Calculated properties

| formula | space group | theory | remark | result | experiment |
|---|---|---|---|---|---|
| MgIn2IrO6 | R3 | r2SCAN | - | B/G ratio 2.39; P-wave velocity VP 5.78 km/s; vt 2.99 km/s; mean sound velocity vm 3.35 km/s; Debye temperature (ΘD) 441 K; minimum lattice thermal conductivity 1.3 W m⁻¹ K⁻¹ | - |
| Ni3CoSe2S2 | Cmm2, #35 | r2SCAN | - | S-site Vzz 1.88 ×10²¹ V/m²; asymmetry parameter of the electric field gradient at S 0.10; abs(CQ) for S 3.15 MHz; highest NQR transition frequency for S 1.58 MHz | - |
| Ca2Nb2O7 (calcium pyroniobate) | Cmc2_1, #36 | r2SCAN | - | volume 13 Å3/atom | Ca2Nb2O7 (Pna21): volume = 12.72 Å³/atom (diffraction) |
| SrRh4Ga6 | P-6m2, #187 | r2SCAN | - | width of the energy range where the principal components of Re ε differ in sign 0.00 eV; ⟨ε2^inter⟩ (800–2500 nm) 55 | - |
| TaNi2Zn | P4/mmm, #123 | r2SCAN | - | mean net atomic charge of Ta from Bader analysis 0.89 e; mean net atomic charge of Ni from Bader analysis -0.54 e; mean net atomic charge of Zn from Bader analysis 0.18 e | - |
| CaFe2Ge2 | C2/m, #12 | r2SCAN | metallic, and in good metals electrons carry most of the heat | B/G ratio 1.49; P-wave velocity VP 5.19 km/s; vt 3.09 km/s; mean sound velocity vm 3.42 km/s; Debye temperature (ΘD) 395 K; minimum lattice thermal conductivity 0.95 W m⁻¹ K⁻¹ | - |
| PtCu2Au6 | C2/m, #12 | r2SCAN | - | density of states at the Fermi energy including spin-orbit interaction 0.33 per eV per atom | - |
| PdGa4 | P-42_1c, #114 | r2SCAN | - | formation energy per atom -0.2 eV per atom | - |
| Ba3ScRhO6 | R-3c, #167 | r2SCAN | - | energy offset between the first and second valence bands 0.03 eV | - |
| Se (selenium) | C2/m, #12 | HSE06 | - | calculated minimum direct band gap 1.14 eV; calculated E_gap with SO coupling 0.81 eV | Se (P3121): band gap = 1.8 eV (298 K); Se (P3221): smallest direct gap = 1.95 eV (at an unstated temperature) |
| ZrCo (zirconium cobalt) | Pnma, #62 | r2SCAN | - | calculated bandgap 0.0 eV | - |
| BaMgZn2Al2 | P-3m1, #164 | r2SCAN | - | real part of the relative permittivity at 633 nm 0.62; optical dielectric constant (imaginary part, 633 nm) 35 | - |
| Ta2W | I4/mmm | r2SCAN | - | ε2^inter(0.5 eV) 38; ε2^inter(0.75 eV) 25; ε2^inter(1 eV) 35; ε2^inter(1.25 eV) 22; ε2^inter(1.5 eV) 15; ε2^inter(2 eV) 18 | - |
| NaTlThCl6 | P-31c, #163 | r2SCAN+rVV10 | - | energy offset between the first and second valence bands 0.39 eV | - |
| Sr3Zn4 | Immm, #71 | r2SCAN | - | density of states at the Fermi level 0.90 per eV per atom | - |
| YAu2Zn2 | I4/mmm, #139 | r2SCAN | - | shear modulus 24.7 GPa; tensile modulus 68.6 GPa; Poisson coefficient 0.39; crystallographic density Dx 10.6 g/cc; inverse volume compressibility 103 GPa; universal elastic anisotropy index 2.7 | - |
| BaRh2In2 | Fddd, #70 | r2SCAN | - | Rh–In nearest-neighbor distance 2.61 Å; Ba–Rh nearest-neighbor distance 3.39 Å | - |
| CeSbN | P4/nmm, #129 | r2SCAN | - | average QTAIM atomic volume of Ce 19.0 Å³; average QTAIM atomic volume of Sb 32.2 Å³; average QTAIM atomic volume of N 14.6 Å³ | - |
| ordered VW0.25Mo0.75 | Pmmm, #47 | r2SCAN | - | colour parameter L* 81; CIELAB a* -2; CIELAB b* 2; CIELAB chroma C* 2 | - |
| VFeCo2 | P4/mmm, #123 | r2SCAN | - | compression modulus 192 GPa | - |
| TlAg2MoCl6 | R-3, #148 | r2SCAN+U+rVV10 | - | magnitude of the Mo spin magnetic moment with spin-orbit coupling 2.16 μ_B | - |
| Ta6W5Ge | Immm, #71 | r2SCAN | - | occupation n_4p per Ge atom 3.0; occupied Ge 4p band centre relative to EF -3.95 eV | - |
| K4MnCl6 (potassium hexachloromanganate(II)) | Im-3m, #229 | r2SCAN+U+rVV10 | - | m*_DOS (electrons) 0.48 m₀; effective density of states in the conduction band at 300 K 8.3e+18 per cm³; energy of the next same-spin conduction band above the lowest conduction band 0.40 eV; mh* 2.0 m₀; m*_DOS,h 6.9 m₀; effective density of states for holes at T = 300 K 4.5e+20 per cm³ | - |
| Fr3WH7 | Fmm2 | r2SCAN | - | hole effective mass along the b axis 7.7 m₀; m*h,∥c 8.1 m₀ | - |